Simulation summary

Q: What does LDA give for Si (remark: without LO-TO splitting)?
A: The highest zone-center phonon frequency is 520 cm-1.
When Si (Fd-3m) is measured, the highest zone-centre phonon is 520.9 cm⁻¹ (Raman).

Q: What does PBE give for CoFe3 (space group P4/mmm)?
A: The net magnetic moment is 2.30 μB/atom.
When Fe0.75Co0.25 (alloy, Im-3m) is measured, the saturation moment per atom is 2.45 μB (magnetization).

Q: What does PBE give for ordered Zr0.5Ti0.5O2 (space group I-4m2)?
A: The lowest optical phonon at the zone centre (negative if imaginary) is -168.8 cm⁻¹.

Task: estimate the SevenNet-0 (machine-learned potential) result for HfTiO4 (space group P-4m2).
Answer: volume 10.7 Å³/atom

Q: What does PET-MAD-S 1.6 (machine-learned potential) give for GeSi2 (space group Cm) (+1% uniaxial strain along [100])?
A: The energy relative to the unstrained cell is 0.845 meV/atom and the uniaxial stress, positive in tension is 1.322 GPa.

Q: What does Stillinger-Weber (force field) give for ordered Hg0.8Zn0.2Se (space group I-4m2) (remark: without LO-TO splitting)?
A: The highest zone-center phonon frequency is 301 cm-1.

Q: What does PBEsol give for a nanosheet of MoSe2 (+0.5% uniaxial strain in its plane, at right angles to a shortest lattice vector)?
A: The ionization energy is 5.37 eV.

Task: estimate the MACE-MPA-0+D3(BJ) (machine-learned potential) result for RbNaSeO4 (space group P-3m1).
Answer: elastic constant C11 52.10 GPa, elastic constant C12 24.14 GPa, elastic constant C13 8.83 GPa, elastic constant C33 101.3 GPa and elastic constant C44 -1.86 GPa

Task: estimate the LDA result for ordered PbS0.25Se0.75 (space group Pmm2) (started as Pmm2).
Answer: lowest optical phonon at the zone centre (negative if imaginary) 25.43 cm⁻¹

Q: What does PBEsol give for Li2Br3 (space group R-3c) (at 4 GPa)?
A: The density of states within about 0.2 eV of the Fermi level is 0.914 states/eV per atom.

Q: What does PET-MAD-S 1.6+D3(BJ) (machine-learned potential) give for CaHgF2I2 (space group R-3m)?
A: The formation energy is -1.83 eV/atom.

Task: estimate the PET-OMat-S (machine-learned potential) result for hcp Cu.
Answer: elastic constant C44 40.96 GPa, Poisson's ratio (Hill average) 0.349, longitudinal speed of sound in a polycrystal 4.810 km/s, transverse speed of sound in a polycrystal 2.319 km/s and elastic Debye temperature 340.9 K
Measurements on Cu (3-layer polytype, Fm-3m) find a Debye temperature of 315 K (calorimetric, Debye curve fitted where Cm = half of 3R). Measurements on Cu (Fm-3m) find a longitudinal speed of sound of 4.7 km/s (polycrystal, 293 K) and a transverse speed of sound of 2.33 km/s (293 K, ultrasonic). Measurements on Cu (fcc, Fm-3m) find a Poisson's ratio of 0.35 (293 K).

Task: estimate the HSE06 result for vacancy-ordered double perovskite Cs2MoCl6.
Answer: largest spin moment on one atom 1.805 μB

Task: estimate the PBE result for Y3Cr7B2 (space group P63/mmc).
Answer: largest spin moment on one atom 0.710 μB

Task: estimate the revPBE result for HfSiO4 (space group Cmmm) (remark: without LO-TO splitting).
Answer: highest zone-center phonon frequency 824 cm-1
In experiments on HfSiO4 (I41/amd), the highest zone-centre phonon is 1018 cm⁻¹ (Raman spectroscopy).

Task: estimate the PBEsol result for Fe2CoNi2 (space group R-3m) (+1.5% biaxial strain in the (0001) plane, other dimensions held).
Answer: mean distance to the nearest neighbour 2.478 Å, shortest distance from Fe to its first shell of neighbours 2.488 Å and longest distance from Fe to its first shell of neighbours 2.578 Å

Q: What does PBE give for a nanosheet of NbS2?
A: The work function is 6.00 eV.

Q: What does HSE06@PBE give for GeSi2N4 (space group P21/m) (-1% biaxial strain in the (001) plane)?
A: The computed smallest direct gap is 5.632 eV.

Q: What does MACE-MPA-0 (machine-learned potential) give for CdZnSiO4 (space group Imma)?
A: The volume is 11.5 Å³/atom.

Q: What does LDA give for rhombohedral Bi (space group R-3m)?
A: The density of states within about 0.2 eV of the Fermi level is 0.081 states/eV per atom and the energy relative to the Cmce structure is -94.30 meV/atom.

Q: What does PET-OMat-S (machine-learned potential) give for Cs2In2Br3F3 (space group R3m) (+2.4% biaxial strain in the (0001) plane)?
A: The energy relative to the unstrained cell is 2.775 meV/atom and the mean in-plane stress, positive in tension is 0.573 GPa.

Task: estimate the Stillinger-Weber (force field) result for ZnCdSSe (space group Pm) (+1% uniaxial strain along [010]).
Answer: volume 23.8 Å³/atom

Task: estimate the MACE-MPA-0 (machine-learned potential) result for ZnFe2Se4 (space group Fd-3m).
Answer: bulk modulus 59 GPa

Q: What does r2SCAN give for CsCl-type LiAg (space group Pm-3m)?
A: The density of states within about 0.2 eV of the Fermi level is 0.277 states/eV per atom, the mean Fermi velocity is 10.76 10⁵ m/s, the shear modulus (Hill average) is 12.03 GPa, the Young's modulus (Hill average) is 33.11 GPa, the elastic constant C11 is 46.75 GPa and the elastic constant C12 is 43.31 GPa.